Calculated properties

compound & symmetry & case & functional & remark & result & experiment \\
\hline
ScPtAg & I4mm, no. 107 & - & DFT (r2SCAN) & - & E$_{form}$ -0.78 eV atom⁻¹ & - \\
Ba$_2$TlSbO$_6$ & I4/m, no. 87 & at p = 4 GPa & PET-OMAD-S (machine-learned potential) & without LO-TO splitting & ω$_{max}$(Γ) 699 1/cm & - \\
CaRh$_2$Zn$_2$B & P4/mmm, no. 123 & - & hybrid DFT (HSE06) & - & E$_{form}$ -0.60 eV atom⁻¹ & - \\
La2P & Pnnm & - & DFT (PBEsol) & - & volume per atom 31.4 Å3/atom & - \\
BaPt$_2$As$_2$ & I4/mmm, no. 139 & - & PET-OMAD-S (machine-learned potential) & - & G$_{VRH}$ 33.72 GPa; E$_{Hill}$ 89.45 GPa; elastic constant C$_{11}$ 157.5 GPa; elastic constant C$_{12}$ 60.14 GPa; elastic constant C$_{13}$ 55.44 GPa; elastic constant C$_{33}$ 122.0 GPa & - \\
TiIr$_3$O$_8$ & R$\bar{3}$, no. 148 & - & DFT (LDA) & - & E$_{form}$ -1.66 eV atom⁻¹ & - \\
CaPdGa2Pb & I4mm & - & SOGGA11 & doubtful: it relaxed to a cell whose proportions differ from the given one's by over 8% & E$_{form}$ -0.54 eV atom⁻¹ & - \\
Sc$_2$PdAu & P4/mmm, no. 123 & - & hybrid DFT (HSE06) & - & B$_0$ 115 GPa & - \\
Ba2CuTeO6 & I4/mmm & - & DFT (PBEsol) & - & net spin moment 0.09 μ_B/atom & - \\
Ga4AlN2P3 & R3m & - & r2SCAN+SOC & - & volume per atom 16.5 Å3/atom & - \\
Sn3S5Se & P31m & - & r2SCAN+D3(BJ) & - & electron effective mass 0.42 m_0 & - \\
Pb$_5$SnTe$_6$ & C2/m, no. 12 & ε$_{biax}$ = +0.75% in the (100) plane & HISS & - & calculated band-gap energy 0.98 eV & - \\
Mg$_6$SO$_3$Se$_2$ & P1, no. 1 & ε$_{biax}$ = +3% in the (100) plane & DFT (PBEsol) & - & strain energy 12.29 meV/atom; average in-plane stress (σ$_{xx}$ + σ$_{yy}$)/2 (tensile > 0) 3.732 GPa & - \\
CsRbBr$_2$ & R$\bar{3}$m, no. 166 & - & PET-OMAD-S (machine-learned potential) & - & E$_{form}$ -1.86 eV atom⁻¹ & - \\
AgGaTe$_2$ (silver gallium telluride) & I$\bar{4}$2d, no. 122 & shear strain of +2.4% between the [100] and [001] directions & DD-RSH-CAM & - & calculated band-gap energy 1.33 eV & unstrained AgGaTe2 (chalcopyrite, I-42d): band gap = 1.32 eV (direct) \\
MgHgZn2Te4 & I-42m & - & DFT (PBEsol) & doubtful & static relative permittivity 12.6 & - \\
YAu$_2$Al$_3$ & P6/mmm, no. 191 & - & DFT (PBEsol) & - & min. optical phonon freq. at Γ (imag. as negative) 88.28 1/cm; phonon-limited basal-plane resistivity at 300 K 17.61 uOhm cm; c-axis electron-phonon resistivity at 300 K 14.69 uOhm cm; total EPC strength λ 0.424; electron mean free path at 300 K 10.87 nm & - \\
Ti2TaCd & Fm-3m & - & MACE-MPA-0 (machine-learned potential) & - & G$_{VRH}$ 40.35 GPa; E$_{Hill}$ 108.7 GPa; elastic constant C$_{11}$ 146.5 GPa; elastic constant C$_{12}$ 104.2 GPa; elastic constant C$_{44}$ 62.08 GPa; ν$_H$ 0.347 & - \\
Cs$_2$ZnF$_5$ & P4/mmm, no. 123 & ε$_{biax}$ = -2% in the (001) plane & r2SCAN+SOC & doubtful: the average over energy may be far from the value at the Fermi level itself, and can even change the other way & D(E) averaged from about 0.2 eV below to about 0.2 eV above E$_F$ 0.852 states/eV per atom & - \\
Li$_3$BiTe$_4$ & Cmmm, no. 65 & - & DFT (r2SCAN) & - & calculated density 5.755 g/cm³; average nearest-neighbor distance 3.020 angstrom; cell parameter a 6.895 angstrom; length of lattice vector b 12.18 angstrom; length of lattice vector c 5.085 angstrom; ⟨d⟩ from the Li site to its 6 NNs 3.043 angstrom & - \\
MgO2 & Cmcm & - & DD-r2SCANH & - & calculated band-gap energy 5.93 eV & MgO2 (Pa-3): optical gap = 4.41 eV (nanostructure, UV-Vis absorption) \\
RbAgZnS$_2$ & C2/c, no. 15 & - & r2SCAN+D3(BJ)-ATM & - & calculated band-gap energy 1.61 eV & RbAgZnS2 (alloy, I4/mmm): band gap = 2.05 eV (UV-vis diffuse reflectance) \\
Hf$_4$InAl & P$\bar{6}$m2, no. 187 & - & SOGGA11 & - & E$_{form}$ -0.17 eV atom⁻¹ & - \\
thortveitite-type chromium(II) diphosphate & - & - & DFT (PBEsol) & not the ground state; without LO-TO splitting & ω$_{max}$(Γ) 1107 1/cm & - \\
CuTaO$_3$ & R$\bar{3}$, no. 148 & - & DFT (PBEsol) & - & static relative permittivity 25.5 & - \\
MgCd$_5$S$_6$ & Cm, no. 8 & (010) biaxial strain, ε$_∥$ = -3.6%, ε$_⊥$ = 0 & BEEF-vdW & - & calculated minimum direct band gap 1.560 eV & - \\
CaMgS$_2$O$_8$ & P$\bar{3}$m1, no. 164 & - & DFT (PBEsol) & - & electron effective mass 0.65 m_0 & - \\
Al$_4$AsSb$_3$ & I$\bar{4}$2m, no. 121 & - & DFT (r2SCAN) & - & hole effective mass m$_h$* harmonically averaged over directions 0.216 m_0 & - \\
SrLa2HfO6 & R3 & - & DFT (r2SCAN) & without LO-TO splitting & ω$_{max}$(Γ) 637 1/cm & - \\
Ta6Zn2AlIn3 & I4mm & - & hybrid DFT (HSE06) & - & volume per atom 17.7 Å3/atom & - \\
CsKPdO$_2$ & C2/m, no. 12 & - & MACE-MPA-0 (machine-learned potential) & - & E$_{form}$ -1.05 eV atom⁻¹ & - \\
Sc$_6$Bi$_2$SbS$_3$ & C2/m, no. 12 & -0.8% [010] uniaxial strain & MACE-MPA-0 (machine-learned potential) & without LO-TO splitting & ω$_{max}$(Γ) 289 1/cm & - \\